Calculated properties

Task: estimate the SevenNet-0 (machine-learned potential) result for BaCaBiBr in R-3m, No. 166.
Answer: Hill shear modulus 7.94 GPa, Hill Young's modulus EH 21.69 GPa, C11 32.79 GPa, C12 22.18 GPa, C13 23.57 GPa and C33 39.37 GPa

Task: estimate the LDA result for MgAu2Al in Fm-3m, No. 225.
Answer: V/N 16.0 Å³ per atom

Q: What does r²SCANh give for MgSbF5 in P-1, No. 2 (in the MgAuF5 lattice)?
A: The computed band-gap energy is 2.91 eV.

Task: estimate the GGA-PBEsol result for H3GaNF3 in Aem2 (+2.25% biaxial strain in the (010) plane, other dimensions held).
Answer: computed minimum direct energy gap 5.348 eV

Q: What does HSE give for titanite-type CaGe2O5 in C2/c, No. 15 ([100]–[010] shear strain: +3.6%)?
A: The mean nearest-neighbor separation is 1.835 Å, the smallest first-neighbour distance of calcium is 2.287 Å and the d_max from Ca to its first coordination shell is 2.530 Å.

Task: estimate the TM result for LaIrSbO6 in P312, No. 149.
Answer: magnetic moment 0.11 μB per atom

Task: estimate the MACE-MPA-0 (machine-learned potential) result for CrRhPtPd in P4mm, No. 99 (+3% biaxial strain parallel to (100), zero out-of-plane strain).
Answer: energy difference ΔE with respect to the unstrained lattice 36.86 meV atom⁻¹ and mean in-plane stress (negative in compression) 12.47 GPa

Q: What does DSH give for LuCl3 in Pmmn?
A: The strong-absorption edge at α = 10 × 10⁴ cm⁻¹ is 7.665 eV, the spectral reflectance at 589 nm is 7.014 %, the real refractive index (589 nm) is 1.720, the imaginary refractive index (589 nm) is 0.000, the real refractive index (193 nm) is 1.934 and the imaginary refractive index (193 nm) is 0.000.

Q: What does SevenNet-0 (machine-learned potential) give for Mo4Ir2PtAg in Pmm2 (+2.25% biaxial strain in the (001) plane)?
A: The V/N is 15.8 Å³ per atom.

Task: estimate the rev-vdW-DF2 result for Hf2TeSeH2Br2 in Pm, No. 6.
Answer: V/N 19.8 Å³ per atom

Task: estimate the r²SCAN result for C7H7Cl2CuN7 in P-1 (at 1.5 GPa).
Answer: magnetic moment 0.04 μB per atom

As measured, unstrained SiC (phase not stated) has an electron mass of 0.6 m_e (mean value).
Task: estimate the r²SCAN result for SiC in P3m1, No. 156 (-1% uniaxial strain parallel to [1-100]).
Answer: CBM effective mass 0.35 mₑ

Q: What does GGA-PBEsol give for V5RuSi2 in P-4m2, No. 115?
A: The computed band-gap energy is 0.00 eV.

Q: What does r²SCAN give for FeMg6Ge2 in P-62m (remark: doubtful: the run may have ended in a false, metastable or unconverged electronic or spin state)?
A: The magnetic moment is 0.21 μB per atom.

Q: What does PET-OMat-S (machine-learned potential) give for Hf2Ta3N4 in P-3m1, No. 164 (remark: without LO-TO splitting)?
A: The top zone-centre optical mode is 547 cm⁻¹.

Q: What does GGA-PBEsol give for Ti4GaSiC2 in P-6m2, No. 187 (in the Ti4CdSiC2 lattice)?
A: The DOS within ~0.2 eV of EF is 0.392 states/eV per atom.

Task: estimate the GGA-PBEsol result for Mg2Zn2SSe3 in P-421m, No. 113.
Answer: optical transition energy (median) 5.694 eV

Q: What does PET-OMat-S (machine-learned potential) give for Nb2WGe2 in P4/mbm, No. 127 (remark: without LO-TO splitting)?
A: The top zone-centre optical mode is 285 cm⁻¹.

Q: What does LDA give for VNb2CN2 in P-3m1, No. 164 (in the TaNb2CN2 lattice)?
A: The magnetic moment is 0.00 μB per atom.

Task: estimate the SevenNet-0 (machine-learned potential) result for Tl3SeO3F3 in R3m, No. 160.
Answer: enthalpy of formation -1.24 eV/atom

Task: estimate the r²SCAN result for SrIn2SnO6 in R-3, No. 148 (biaxial ε∥ = +0.5%, (0001) plane).
Answer: energy difference ΔE with respect to the unstrained lattice 0.611 meV atom⁻¹ and mean in-plane stress (negative in compression) 1.491 GPa

Q: What does r²SCAN give for Ni9GeSb2 in P4/mmm, No. 123 (-3% strain along [001], no Poisson relaxation)?
A: The computed band-gap energy is 0.00 eV.

In experiments on unstrained Sr2Ti2Sb2OF2 (I4/mmm), a = 4.109 Å.
Task: estimate the r²SCAN result for Sr2Ti2Sb2OF2 in I4/mmm, No. 139 (biaxial ε∥ = -1%, (001) plane).
Answer: lattice parameter along the a axis 4.064 Å, c-axis lattice parameter 21.30 Å, theoretical density 5.364 g/cm^3, mean nearest-neighbor separation 2.417 Å, smallest first-neighbour distance of fluorine 2.478 Å and d_max from F to its first coordination shell 2.478 Å

Task: estimate the r²SCAN result for TaMo2Si2C5 in P3m1.
Answer: V/N 12.0 Å³ per atom

Task: estimate the HSE06+D3(BJ) result for C4H8N3O4As in P1, No. 1 (remark: doubtful).
Answer: CBM effective mass 4.48 mₑ

Q: What does PBEsol0 give for Fe7Sn7F34 in C2/m, No. 12 (remark: not the ground state)?
A: The V/N is 14.0 Å³ per atom.

Q: What does PET-OMat-S (machine-learned potential) give for NiAg2Cu4 in R3m?
A: The wavenumber of the lowest-lying optical phonon at the Brillouin zone centre (negative if imaginary) is 38.19 cm⁻¹.

Task: estimate the TASK result for PbZn4Te5 in R-3m, No. 166 (remark: doubtful).
Answer: DOS within ~0.2 eV of EF 0.160 states/eV per atom

Task: estimate the HSE result for Sn4N2TeSe in P-6m2.
Answer: computed band-gap energy 0.00 eV

Task: estimate the SOGGA result for MgBi2O6 in P-421m.
Answer: enthalpy of formation -1.22 eV/atom

Q: What does WC give for MgVO3 in Cmcm, No. 63?
A: The computed band-gap energy is 0.98 eV.

Q: What does r²SCAN give for LaFCl2 in R3m, No. 160 (remark: doubtful: it includes the strain energy of another functional's geometry)?
A: The enthalpy of formation is -3.34 eV/atom.